Computed values

Compound; Space group; Method; Mean atomic volume [Å³/atom]; experiment
wurtz-kesterite Li2ZnGeSe4; -; r2SCAN+rVV10; 23; volume = 23.15 Å³/atom (296 K, diffraction)
orthorhombic SrSeO3; Pnma, No. 62; GGA-PBE; 17; SrSeO3 (P21/m): volume = 15.29 Å³/atom (295 K, diffraction)
orthorhombic Na2PbI4; Cmmm, No. 65; r2SCAN+rVV10; 37; -
monoclinic Ag3Mn4O8; P2/m, No. 10; r2SCAN+U; 13; -
tetragonal Cs2TiGa2As4; P4_2/mcm, No. 132; r2SCAN+rVV10; 28; -
triclinic GdY3O6; P-1, No. 2; GGA-PBE; 15; -
monoclinic La4PdO7; C2/m, No. 12; r2SCAN+rVV10; 15; volume = 15.51 Å³/atom (diffraction)
cubic MnNiP; F-43m, No. 216; r²SCAN; 13; -
orthorhombic Mo7O(P2O7)6; Amm2, No. 38; r2SCAN+U; 14; -
cubic Na2SiBr6; Fm-3m, No. 225; optB86b-vdW; 28; -
trigonal NaCr2O3; P-3m1, No. 164; r²SCAN; 10; -
Bi2O2(TeO3); Cm; r2SCANh; 16; Bi2O2(TeO3) (Aem2): volume = 16.48 Å³/atom (diffraction)
RbMoTeF5; P-1; r2SCAN+U; 19; -
tetragonal Sr3CaFe4O12; P4/mmm, No. 123; r²SCAN; 11; -
orthorhombic Cs3PaO4; Amm2, No. 38; r²SCAN; 24; -
monoclinic BiOsS; P2_1/c, No. 14; r2SCAN+rVV10; 20; -
hexagonal FrMnF3; P6_3/mmc, No. 194; r2SCAN+U; 20; -
low-temperature LaIr2Si2; -; r²SCAN; 18; volume = 17.18 Å³/atom (diffraction)
Rh13Cu2; I4/mmm; r²SCAN; 13; -
trigonal CaMnTeO6; P312, No. 149; r²SCAN; 12; -
Ag2TeS3; Cc; GGA-PBE; 25; volume = 22.90 Å³/atom (diffraction)
monoclinic CaFeF5; C2/c, No. 15; r2SCAN+U; 14; CaFeF5 (P21/c): volume = 14.11 Å³/atom (diffraction)
orthorhombic Na2RaCdAs2; Pmc2_1, No. 26; r2SCAN+rVV10; 28; -
orthorhombic Nb(BF4)F4; Imm2, No. 44; r²SCAN; 14; -
monoclinic MnTaO4; Pc, No. 7; GGA-PBE; 11; -
Gd3Ni2; P-4c2; GGA-PBE; 23; Gd3Ni2 (C2/m): volume = 23.18 Å³/atom (293 K, diffraction)
tetragonal Cs5CrS4; P4_2/nmc, No. 137; GGA-PBE; 42; -
cubic NaOCN; P2_13, No. 198; GGA-PBE; 19; -
tetragonal CsMn2CuAs2; P4/nmm, No. 129; r2SCAN+rVV10; 22; -
orthorhombic VSb; Cmcm, No. 63; r²SCAN; 21; -
MgMnCo4; F-43m; r²SCAN; 13; -
orthorhombic TlBaI3; Cmcm, No. 63; r2SCAN+rVV10; 46; -